First-principles data

According to DFT (r2SCAN), orthorhombic Sr-La-Mo compound SrLaMo (Pbcm) has a net magnetic moment μ of 0.10 μB per atom.

At the DFT (r2SCAN) level, triclinic gallium germanide (Ga₅Ge₃) (P1̄) shows a V/N of 20.8 Å³/atom.

At the a test of r²SCAN+U's magnetic order (no splitting calculated) level, orthorhombic FOV (Pmn2₁) shows a HSE06 mean altermagnetic band splitting of 0.000 eV.

According to r²SCAN+rVV10, monoclinic CCuF₆ (P2₁) has a ΔEf of -1.96 eV per atom.

At the DFT (r2SCAN) level, Sc3FeCo2 (P4/mmm) shows a spin-spiral energy gain over the lowest collinear state of 0.0 meV per magnetic atom, a spin rotation per unit length along the spiral propagation direction of 0 ° per nm, an angular deviation δθ from collinearity for the nearest twisted spin pair in the magnetic spiral of 0.00 degrees and a portion of the energy cost of twisting the magnetic order offset by frustrated couplings of 0.00 %.

According to r²SCAN+U+rVV10, monoclinic FeO₆Sb₂Sc (P2₁/c) has a crystallographic density Dx of 5.23 g/cm³ and an E_compound − E_competing phases of 39 meV per atom.

According to DFT (r2SCAN), the (101̄4) surface plane of rhombohedral tungsten boride (W₃B) (R3̄c) has a surface energy per unit area of 2.68 J/m^2.

According to DFT (r2SCAN), the (1̄13) surface plane of triclinic Ca₈O₂₄SiTi₇ (P1̄) has an ionization potential (IP) of 6.48 eV.

At the PET-OMat, harmonic, on a structure that the potential relaxed and DFT didn't level, trigonal cobalt hafnium tin oxide (CoHfSnO₆) (P321) shows a frequency of the softest zone-centre optic mode with a machine-learning interatomic potential (negative when imaginary) of 99 cm^-1, a highest Γ-point phonon frequency without LO-TO splitting (machine-learning potential) of 716 cm^-1, a minimum phonon frequency over cell-doubling q-points with a machine-learned interatomic potential (negative values denote imaginary frequencies) of 65 cm^-1, a largest imaginary phonon frequency from a machine-learning potential (given as negative, 0 if none) of 0 cm^-1, a highest phonon frequency from a machine-learned interatomic potential of 725 cm^-1 and an average phonon frequency from a machine-learning interatomic potential of 365 cm^-1.

According to DFT (r2SCAN), the (110) surface of SrBr2 (P42/mnm) has a surface energy per unit area of 0.21 J/m^2.

According to DFT (r2SCAN), monoclinic samarium nickel carbide (Sm₅Ni₃C) (P2₁/m) has a V/N of 22.1 Å³/atom.

At the DFT (r2SCAN) level, orthorhombic AsHfTe (Immm) shows a K0 of 71 GPa.

According to DFT (r2SCAN), Sr2CaSbN (P4/mmm) has a ΔEf of -1.17 eV per atom.

At the DFT (r2SCAN) level, orthorhombic lead palladium titanium oxide (PbPd₂TiO₅) (Pmma) shows a crystallographic density Dx of 7.87 g/cm³ and a cohesive energy of the solid of 4.94 eV per atom.

At the DFT (r2SCAN) level, Mg4Mn3Ga3 (P63/mmc) shows a V/N of 17.4 Å³/atom.

According to r²SCAN+U, tetragonal magnesium vanadium oxide (MgV₄O₅) (I4/m) has a ΔEf of -2.31 eV per atom.

At the DFT (r2SCAN) level, monoclinic platinum silver oxide (Pt₃AgO) (Pm) shows a ΔEf of -0.19 eV per atom.

According to r²SCAN+U+rVV10, orthorhombic chromium oxide (CrO₃) (Ama2) has a V/N of 13.7 Å³/atom. In the lab, it shows a volume of 14.71 Å³/atom (diffraction).

According to r²SCAN+rVV10, triclinic Cs₈Ga₇H₄O₂₀Tc (P1) has a crystallographic density Dx of 4.87 g/cm³, an E_compound − E_competing phases of 14 meV per atom and a cohesive energy of the solid of 4.39 eV per atom.

At the DFT (r2SCAN) level, monoclinic La₂O₅Si (C2/c) shows a theoretical Eg (direct) of 5.13 eV.

At the r²SCAN+rVV10 level, trigonal cobalt platinum iridium telluride (CoPt₂IrTe₆) (P3̄1m) shows a theoretical E_gap of 0.00 eV.

At the DFT (r2SCAN) level, CrRu3 (P63/mmc) shows a theoretical E_gap of 0.00 eV.

According to r²SCAN+rVV10, hexagonal manganese chromium vanadium sulfide (MnCrVS₃) (P6₃22) has a crystallographic density Dx of 4.38 g/cm³, an E_compound − E_competing phases of 29 meV per atom and a cohesive energy of the solid of 4.66 eV per atom.

According to DFT (r2SCAN), orthorhombic calcium zirconium selenide (CaZrSe₃) (Pnma) has a theoretical E_gap of 1.09 eV.